Calculated properties

Q: What does r2SCAN meta-GGA give for Ca₄SrSi₂ (P4/nmm)?
A: The atomic volume is 33 Å3/atom.

Task: estimate the r2SCAN meta-GGA result for Li2MoTe3 (C2/m).
Answer: atomic volume 23 Å3/atom

Task: estimate the r²SCAN+U result for Cu2MnGeO4 (C222).
Answer: atomic volume 15 Å3/atom

Task: estimate the r²SCAN+rVV10 result for LaGeP₂ (P2₁).
Answer: atomic volume 22 Å3/atom

Q: What does r²SCAN+U give for V₃P₂O₈ (Cmce)?
A: The atomic volume is 10 Å3/atom.

Q: What does r2SCAN meta-GGA give for In2Si (Cmcm)?
A: The atomic volume is 27 Å3/atom.

Task: estimate the HSE06 hybrid DFT result for ReMoLaBaO₆ (C2/m).
Answer: atomic volume 13 Å3/atom

Task: estimate the optB86b-vdW result for GeSe (Pm).
Answer: atomic volume 23 Å3/atom
In the lab, GeSe (Pnma) shows a volume of 22.57 Å³/atom (diffraction).

Q: What does r2SCAN meta-GGA give for TiHf₂N₄ (I-42d)?
A: The atomic volume is 10 Å3/atom.

Task: estimate the r²SCAN+rVV10 result for In₂BiYO₆ (Ibca).
Answer: atomic volume 14 Å3/atom

Task: estimate the r²SCAN+rVV10 result for GeO (Pca2₁).
Answer: atomic volume 16 Å3/atom

Q: What does r2SCAN meta-GGA give for V3Co2Si (Fd-3m)?
A: The atomic volume is 12 Å3/atom.